{"formula": "titanium chromium chloride TiCrCl6", "sg": "R3, #146", "xc": "rev-vdW-DF2", "volume per atom [Å³ per atom]": 22.9}
{"formula": "ordered ZnSe0.2Te0.8", "sg": "I-4, #82", "xc": "Stillinger-Weber (force field)", "B0 [GPa]": 62}
{"formula": "pyrite-type IrO2", "xc": "r²SCAN", "remark": "doubtful: it includes the strain energy of another functional's geometry", "E_form [eV per atom]": -0.85, "lab value": "IrO2 (P42/mnm): formation enthalpy -241.5 kJ/mol (298 K)"}
{"formula": "gallium aluminum antimonide Ga5AlSb6", "sg": "C222, #21", "xc": "PBE+D3(BJ)", "calculated band gap [eV]": 0.19}
{"formula": "HgZnSeTe", "sg": "P3m1", "case": "(11-20) surface, 6.4 Å film", "xc": "HSE", "calculated band gap [eV]": 2.24}
{"formula": "Hf2N2S", "sg": "P6_3/mmc, #194", "xc": "GGA-PBE", "B0 [GPa]": 171}
{"formula": "Cd2S3Te3Zn4", "sg": "Cm, #8", "case": "P on the Te site (site 2 of 3), on 1 of 9 sublattice sites", "xc": "r²SCAN", "lattice parameter a [Å]": 13.80, "cell length b [Å]": 4.071, "c lattice constant [Å]": 11.91, "average distance from the impurity site to the 4 nearest atoms [Å]": 2.340, "per-atom volume change ΔV/V0 [%]": -2.213}
{"formula": "FHfN", "sg": "F-43m, #216", "xc": "r²SCAN", "calculated minimum direct band gap [eV]": 4.648}
{"formula": "ordered CdSe0.5S0.5", "sg": "P-4m2, #115", "case": "neutral missing S atom, vs. pure elements, 32 atoms/cell", "xc": "WC", "remark": "doubtful: it includes the strain energy of another functional's geometry", "energy of formation [eV]": 2.89}
{"formula": "vanadium cobalt silicide VCo2Si6", "sg": "P-3m1, #164", "xc": "GGA-PBE", "lattice parameter a [Å]": 3.652, "c lattice constant [Å]": 10.66}
{"formula": "ordered AlP0.5As0.5(11-20) surface", "sg": "R3m, #160", "case": "13.8-Å-thick slab", "xc": "HSE", "calculated band gap [eV]": 1.55}
{"formula": "scandium indium aluminum nitride ScInAl4N6", "sg": "Cm, #8", "xc": "GGA-PBE", "lattice parameter a [Å]": 5.661, "cell length b [Å]": 9.846, "c lattice constant [Å]": 5.153, "density [g/cc]": 4.067, "average distance from each atom to its closest neighbor [Å]": 1.943, "mean separation ⟨d⟩ between scandium and its 4 closest neighbors [Å]": 2.128}
{"formula": "hafnium tantalum carbide HfTa4C5", "sg": "C2/m, #12", "case": "P on the C site (next to 6 Ta), on 1 of 15 sublattice sites", "xc": "GGA-PBEsol", "DOS near EF (about ±0.4 eV) [states/eV per atom]": 0.295}
{"formula": "2H-Si(11-20) surface", "case": "H-passivated thin film, t = 11.5 Å", "xc": "PBE0@PBE", "EA [eV]": 2.92}
{"formula": "Ni-Al compound NiAl6", "sg": "R-3m, #166", "case": "(11-20) face, 7.0-Å-thick slab", "xc": "r²SCAN", "WF [eV]": 4.20}
{"formula": "PtSeTe", "sg": "P3m1, #156", "xc": "r²SCAN", "DOS near EF (about ±0.4 eV) [states/eV per atom]": 0.286}
{"formula": "hafnium molybdenum nitride HfMoN2", "sg": "P3m1, #156", "case": "neutral missing Hf atom, supercell of 36 atoms", "xc": "r²SCAN", "average nearest-neighbor outward relaxation at the defect site [Å]": 0.060, "largest atomic shift in the host crystal [Å]": 0.071}
{"formula": "InGa2AlSb4", "sg": "R3m", "case": "(11-20) surface, 4.4 Å film", "xc": "r2SCAN+rVV10", "ionization energy [eV]": 5.14}
{"formula": "cubic O2Zr", "sg": "Fm-3m, #225", "xc": "DFT-LDA", "volume per atom [Å³ per atom]": 10.6, "lab value": "volume 11.34 Å³/atom (diffraction)"}
{"formula": "zinc blende BrCu(110) surface", "case": "8.1-Å-thick slab", "xc": "GGA-PBE", "remark": "doubtful: this method may have relaxed the cell to another structure than the given one", "surface energy σ [J/m^2]": 0.02}
{"formula": "molybdenum iron phosphide MoFeP", "sg": "Pnma, #62", "xc": "GGA-PBE", "E_form [eV per atom]": -0.60}
{"formula": "ordered Sn0.25Si0.75(100) surface", "sg": "P2/m, #10", "case": "H-passivated thin film, t = 11.4 Å", "xc": "GGA-PBEsol", "ionization energy [eV]": 4.44}
{"formula": "ordered WSi1.5Ge0.5(010) surface", "sg": "Amm2, #38", "case": "4.6-Å-thick slab", "xc": "GGA-PBEsol", "WF [eV]": 4.67}
{"formula": "Lu4OS5(100) surface", "sg": "C2, #5", "case": "19.6-Å-thick slab", "xc": "GGA-PBEsol", "ionization energy [eV]": 5.59}